Computed values

- Bi2 Cl1 Lu1 O4 in P4/mmm: HSE06@PBE computed lowest direct bandgap 2.838 eV
- Hf1 N4 Nb3 in P-6m2: r2SCAN frequency of the lowest Γ-point optical mode (negative values denote imaginary frequencies) 94.10 cm^-1
- KYTe2 in R-3m, on the lattice of KLaTe2: HSE06 computed bandgap 2.35 eV
- B2 N1 P1 in P3m1, +1.6% uniaxial strain along [1-100]: PBEsol isotropic aggregate V_S 7.648 km/s, Debye temperature from elastic constants 1214 K
- Al1 C1 Ti3 in Pm-3m, -2.25% biaxial strain in the (001) plane: LDA mean density of states in a window of roughly ±0.2 eV centred on E_F 0.613 states/eV per atom
- α-quartz SiO2 in P3121: PBEsol (remark: doubtful) average κ_L at room temperature 5.047 W m⁻¹ K⁻¹, lattice thermal conductivity perpendicular to the c axis at room temperature 4.013 W m⁻¹ K⁻¹, lattice thermal conductivity κ_L along c at room temperature 7.113 W m⁻¹ K⁻¹, lattice thermal conductivity (κ_xx + κ_yy + κ_zz)/3 at room temperature with one isotope per element 5.057 W m⁻¹ K⁻¹; vs experiment: thermal conductivity 9 W/(m K) (quartz), thermal conductivity 6.21 W/(m K) (in the basal plane, 300 K, TPRC recommended value from measurements), thermal conductivity 11.4 W/(m K) (quartz, single crystal, along c, 273 K)
- Mo2 N2 Ta1 W1 in P4mm: PBEsol C33 535.0 GPa, C44 142.9 GPa, polycrystalline Poisson's ratio ν (Hill average) 0.287, longitudinal sound velocity v_l (polycrystalline) 6.433 km/s, isotropic aggregate V_S 3.513 km/s, Debye temperature from elastic constants 510.4 K
- Ag1 Sn1 in P-3m1: LDA (remark: without LO-TO splitting) highest phonon wavenumber at q = 0 (without LO–TO splitting) 159 cm^-1
- TiP2 in P6/mmm: PBEsol atomic volume 14.0 Å^3/atom
- MoSi2-type Hf₂Cu: PBE atomic volume 18.9 Å^3/atom; vs experiment: volume 18.64 Å³/atom (diffraction)
- Be1 Se1 Te1 Zn1 in P3m1: PET-OMat-S+D3(BJ) (machine-learned potential) E_f -0.50 eV/atom
- Be1 H2 in P3₁21: PET-OMAD-S (machine-learned potential) C44 35.09 GPa, polycrystalline Poisson's ratio ν (Hill average) 0.173, longitudinal sound velocity v_l (polycrystalline) 8.572 km/s, isotropic aggregate V_S 5.389 km/s, Debye temperature from elastic constants 909.6 K